First-principles data

Pt3PdNi4 (P4mm)
functional: HLE17
theoretical band gap: 0.0 eV

AlPd6Te (P4/mmm)
functional: DFT-PBEsol
theoretical band gap: 0.0 eV

Ta2W3Mo2 (R-3m), -1% biaxial strain in the (0001) plane
functional: DFT-HSE06
theoretical band gap: 0.0 eV

Ir2Ga5 (C2/c), -1% uniaxial strain along [010]
functional: HSE03
theoretical band gap: 0.0 eV

PbAl2HfO6 (Amm2)
functional: DFT-PBEsol
theoretical band gap: 3.4 eV

sulfur dioxide (SO2) (Fm-3m)
functional: r²SCANh
theoretical band gap: 0.6 eV

CrHgO2 (R-3m)
functional: DFT-PBEsol
theoretical band gap: 0.0 eV

W3Se4Te2 (Cm), at 4.5 GPa
functional: rev-vdW-DF2
theoretical band gap: 0.0 eV

titanium orthosilicate (TiSiO4) (I-4m2)
functional: DFT (LDA)
theoretical band gap: 2.0 eV

VZr5C6 (C2/m)
functional: DFT-HSE06
theoretical band gap: 0.0 eV

C12H12CrO6 (R3)
functional: RS-DDH
theoretical band gap: 5.9 eV

Li4OBr2 (I4/mmm), +1% biaxial strain in the (110) plane
functional: AM05
theoretical band gap: 4.5 eV

Hf4CoNi3Ge4 (I-42m)
functional: DFT-HSE06
theoretical band gap: 0.0 eV

In2Te (Cmcm)
functional: HLE17
theoretical band gap: 0.0 eV

Nb3VTe8 (P-6m2)
functional: HSE06+D3(BJ)
theoretical band gap: 0.0 eV

Ti4MoWSe2Te10 (Cm), -3% uniaxial strain along [010], other dimensions held
functional: DFT-HSE06
theoretical band gap: 0.0 eV

Fe2Pt3Al (Cmmm), no spin
functional: DFT-r2SCAN
theoretical band gap: 0.0 eV

C7H5NO5 (P-1), +1.6% biaxial strain in the (100) plane, other dimensions held
functional: r²SCAN+rVV10
theoretical band gap: 2.7 eV

NaCl-type silver fluoride
functional: SCAN
theoretical band gap: 0.0 eV
measured: band gap = 2.8 eV

C16H11IO (P1), at 1 GPa
functional: DD-PBE0
theoretical band gap: 3.6 eV

Rb2Na2AuBr2Cl (P2/m)
functional: DFT-HSE06
theoretical band gap: 2.9 eV

Ga4NP2As (Cm), +1.5% uniaxial strain along [001]
functional: HSE12
theoretical band gap: 0.6 eV

sodium bismuth sulfide (NaBiS2) (Pm)
functional: DFT-HSE06
theoretical band gap: 1.8 eV
measured: NaBiS2 (alloy, Fm-3m): band gap = 1.4 eV (nanostructure, optical absorption)

Zr3Nb5Si8 (Pm)
functional: WC
theoretical band gap: 0.0 eV

CsSnI2Br (Pmmm), started as Pmmm
functional: DFT-PBEsol
theoretical band gap: 1.3 eV
measured: CsSnI2Br (phase not stated): optical gap = 1.37 eV (Tauc plot)

Fe3MnNi8 (C2/m)
functional: DFT (LDA)
theoretical band gap: 0.0 eV

Mo3TaC2N2 (R-3m)
functional: PBEsol+DMFT
theoretical band gap: 0.0 eV

Zr3SSe3Te2 (P3m1), +2.4% biaxial strain in the (0001) plane, other dimensions held
functional: rev-vdW-DF2
theoretical band gap: 0.0 eV

MgB2GeN4 (I-42m)
functional: DFT-HSE06
theoretical band gap: 4.5 eV

TiSeO (P31)
functional: DD-r²SCANH
theoretical band gap: 2.6 eV

Ge4SnSTe4 (R-3m), at 2 GPa
functional: DFT-PBEsol
theoretical band gap: 0.0 eV

ZrTi3Te8 (R-3m)
functional: HSEsol
theoretical band gap: 0.0 eV